First-principles data

| compound | space group | case | functional | remark | mean atomic volume [Å3/atom] | experiment |
|---|---|---|---|---|---|---|
| rhombohedral MgCd3TeSe3 | R3m, rhombohedral | - | DFT (LDA) | - | 27.9 | - |
| orthorhombic Cs3Na6SbAs2O12 | I222, orthorhombic | - | DFT (PBEsol) | - | 17.3 | - |
| trigonal Cr4Zn2CAs | P-3m1, trigonal | - | hybrid DFT (HSE06) | doubtful | 15.0 | - |
| monoclinic CH8AsN3O4 | P21/c, monoclinic | under 4 GPa | PET-MAD-S 1.6+D3(BJ) (machine-learned potential) | - | 7.9 | CH8AsN3O4 (P21/c) at ambient pressure: volume 9.58 Å³/atom (295 K, diffraction) |
| Cd4ZnSTeSe3 | C2 | +2.4% uniaxial strain along [010] | DFT (r2SCAN) | - | 28.2 | - |
| tetragonal CaTaO3 | I4/mcm, tetragonal | - | DFT (r2SCAN) | - | 12.4 | - |
| AuSnAs | C2 | - | DFT (r2SCAN) | - | 25.2 | - |
| tetragonal SrLiZnAs2 | I-4m2, tetragonal | - | DFT (r2SCAN) | - | 20.8 | - |
| rhombohedral PtPdGe2Si2 | R-3m, rhombohedral | - | DFT (r2SCAN) | - | 17.1 | - |
| cubic Na3ScF6 | Fm-3m, cubic | - | rSCAN | - | 14.2 | Na3ScF6 (P21/c): volume 13.20 Å³/atom (diffraction) |
| hexagonal CaIrO3 | P6322, hexagonal | - | DFT (LDA) | - | 13.0 | CaIrO3 (Cmcm): volume 11.34 Å³/atom (298 K, diffraction) |
| HfMoW2Si4 | Pmmm | - | hybrid DFT (HSE06) | - | 14.9 | - |
| rhombohedral Cu3Tl2SeS | R3m, rhombohedral | - | DFT (PBEsol) | - | 19.7 | - |
| rhombohedral Ag2SnCl6 | R-3, rhombohedral | - | r2SCAN+D3(BJ) | - | 24.0 | - |
| rhombohedral BaSrSeTe | R3m, rhombohedral | - | hybrid DFT (HSE06) | - | 36.9 | - |
| cubic BaSi2 | P4332, cubic | +0.75% biaxial strain parallel to (001) | SevenNet-0 (machine-learned potential) | - | 25.8 | unstrained BaSi2 (P-3m1): volume 25.20 Å³/atom (diffraction) |